Computed values

## KYO2 in P63/mmc, at 10 GPa
HSE06+BSE results
E_b (lowest direct exciton): 0.649 eV
real part of the complex refractive index at 589 nm with excitonic effects: 1.995

## Zn3Hg5Se4Te4 in P3m1, Cm order with 50% unlike pairs
SOGGA11 results
direction-averaged hole mass m_h (harmonic mean): 0.143 m_e

## enargite-type copper selenophosphate, uniaxially strained by +3% along [100]
GW (G0W0 from r²SCAN) results
remark: doubtful: the result may owe much to the strain of another method's geometry
calculated E_g^dir: 0.581 eV
experiment: unstrained Cu3PSe4 (Pmn21): band gap 1.35 eV (optical band gap)

## Fe2Ni9Pb in P4/mmm, no. 123
HSE06 results
volume: 12.0 Å3/atom

## NiPt2PdSi4 in Pm
r²SCAN results
⟨d⟩ from the Ni site to its 10 NNs: 2.577 Å

## Ti2Fe7 in Fmmm, no. 69
PBEsol+SOC results
magnetic moment: 1.15 Bohr magnetons per atom

## LiIrSe2 in P-3m1, no. 164, external pressure of 4 GPa
PET-OMat-S (machine-learned potential) results
bulk modulus B: 87 GPa

## TiSn2O6 in P-31c
r²SCAN results
theoretical density: 6.179 g/cm3
average nearest-neighbour interatomic distance: 1.991 Å
lattice parameter a: 5.147 Å
unit cell dimension c: 8.934 Å